DFT results

Formula; Space group; System; experimental value; Functional; Result
Zr₄InN₂; Cmcm; interstitial Be (Beᵢ); -; r2SCAN meta-GGA; "binding energy (BE) of one additional Be atom -2.56 eV; change in cell volume induced by one extra beryllium atom 9.0 Å³; change in total magnetization of the cell upon insertion of one Be atom 0.00 μ_B"
LaMg₂Pd; Cmcm; -; -; r2SCAN meta-GGA; bulk elastic modulus 56 GPa
Ta3N5; Cmcm; -; volume = 12.73 Å³/atom (diffraction); r²SCAN+rVV10; atomic volume 12.7 Å³ per atom
LaHfSbO6; P312; -; -; HSE06 hybrid DFT; computed E_gap 5.18 eV